According to mTASK, ZnInAlTe4 (zinc indium aluminum telluride) (I-4, No. 82) has a calculated band gap of 2.05 eV.
At the HSE06 level, the La-Ni-Cu compound LaNi3Cu2 (P6/mmm, No. 191) ((0001) plane strained biaxially by -1.2%) shows a density of states within about 0.2 eV of the Fermi level of 0.312 states/eV per atom, an energy relative to the unstrained cell of 3.258 meV/atom and a mean in-plane stress, positive in tension of -3.134 GPa.
At the PBEsol level, Cd3SeTe2 (I-4m2, No. 119) shows a formation energy of -0.43 eV/atom.
At the HLE17 level, NaRuF6 (sodium ruthenium fluoride) (P312, No. 149) (remark: doubtful) shows a hole mass (harmonic mean over directions) of 6.857 m_e.
At the PBEsol level, ScAlF6 (scandium aluminum fluoride) (Fm-3m, No. 225) shows a bulk modulus of 110 GPa.
According to AM05, Mo2GaC MAX phase (uniaxially strained by +1% along [1-100]) has a density of states within about 0.2 eV of the Fermi level of 0.555 states/eV per atom, an energy relative to the unstrained cell of 0.840 meV/atom and a uniaxial stress, positive in tension of 2.256 GPa.
According to PBEsol, TiPtAl2 (Fm-3m) has an elastic Debye temperature of 361.3 K.
At the MS2 level, Ca4AsBiO (I4mm, No. 107) shows a calculated band gap of 1.28 eV.
At the HSE12s level, TaNi6Si4 (tantalum nickel silicide) (P-6m2, No. 187) shows a density of states within about 0.4 eV of the Fermi level of 0.301 states/eV per atom.
At the PBE0 level, HgSiF6 (R-3, No. 148) shows a calculated band gap of 6.08 eV.
According to HSE06, CsCaIrH6 (cesium calcium iridium hydride) (F-43m, No. 216) has a calculated smallest direct gap of 4.179 eV.
According to r2SCAN, ordered GaP0.25Sb0.75 (Cm, No. 8) ((001) plane strained biaxially by -0.8%) has a lattice constant a of 15.53 Å, a lattice constant b of 4.170 Å, a lattice constant c of 7.293 Å, a density of 5.337 g/cm³, a mean distance to the nearest neighbour of 2.508 Å and a shortest distance from Ga to its first shell of neighbours of 2.413 Å.
According to r2SCAN, CdCN2 (R-3m) (+1.2% shear strain between [11-20] and [1-100]) has a static dielectric constant of 11.1.
At the GLLB-SC level, CaHgZnS3 (P3m1) shows a calculated smallest direct gap of 1.827 eV.
According to r2SCAN, FeAgO4 (iron silver oxide) (I-4, No. 82) has a net magnetic moment of 0.18 μB/atom.
According to vdW-DF-cx, HBr phase III (Cmc21, No. 36) (remark: without LO-TO splitting) has a highest zone-center phonon frequency of 1892 cm-1.
According to HSE06, Ga6NP4As (P3m1, No. 156) has a calculated smallest direct gap of 0.259 eV.
According to r2SCAN+rVV10, the Mn-Co-Al compound Mn2CoAl (F-43m, No. 216) (sheared by +4.5% between the [110] and [001] axes) has an energy relative to the unstrained cell of 9.911 meV/atom and a shear stress of 5.484 GPa.
According to PET-OMat-S (machine-learned potential), ordered Hf0.5Ti0.5Al3 (P-6m2, No. 187) has a lowest optical phonon at the zone centre (negative if imaginary) of 66.58 cm⁻¹.
According to TM, the Sc-Pt-Sn compound ScPt2Sn (P63/mmc, No. 194) has a formation energy of -0.95 eV/atom.
At the r2SCAN level, NaSrAlH6 (F-43m) (+3% shear strain between [001] and [110]) shows a mean distance to the nearest neighbour of 1.922 Å, a shortest distance from Na to its first shell of neighbours of 2.583 Å and a longest distance from Na to its first shell of neighbours of 2.654 Å.
At the LDA level, Al5N2As3 (I-4m2, No. 119) (remark: doubtful: it includes the strain energy of another functional's geometry) shows a formation energy of -0.69 eV/atom.
At the r2SCAN level, pyrite-type PtSb2 (Pa-3) (-1.5% biaxial strain in the (001) plane) shows a volume of 22.4 Å³/atom. Experiment gives unstrained PtSb2 (Pa-3) a volume of 22.28 Å³/atom (diffraction).
At the PBEsol level, Ti3Si4 (titanium silicide) (I4/mmm, No. 139) (constrained to the W3Si4 lattice) shows a density of states within about 0.2 eV of the Fermi level of 0.879 states/eV per atom.